DFT results

Q: What does HSE06 hybrid DFT give for MnPd$_4$Pt (C2/m) (remark: not the ground state)?
A: The atomic volume is 15 Å3/atom.

Task: estimate the r2SCAN+D3(BJ) result for AtNZr (Pmmn).
Answer: atomic volume 25 Å3/atom

Task: estimate the DFT (PBEsol) result for Pd2PtB2 (C2).
Answer: atomic volume 12 Å3/atom

Q: What does r2SCAN meta-GGA give for Ru$_5$V$_7$ (Cmmm)?
A: The atomic volume is 13 Å3/atom.

Q: What does r2SCAN meta-GGA give for CoPdNi3 (R3m)?
A: The atomic volume is 12 Å3/atom.

Task: estimate the r2SCAN meta-GGA result for GeHfNb$_2$ (Cmcm).
Answer: atomic volume 18 Å3/atom

When AgGaSe2 (I-42d) is measured, the volume is 24.42 Å³/atom (diffraction).
Q: What does DFT (PBEsol) give for AgGaSe2 (C2/m)?
A: The atomic volume is 20 Å3/atom.

Q: What does PET-OMat-S (machine-learned potential) give for CoFe$_4$NiSn$_6$ (Immm)?
A: The atomic volume is 18 Å3/atom.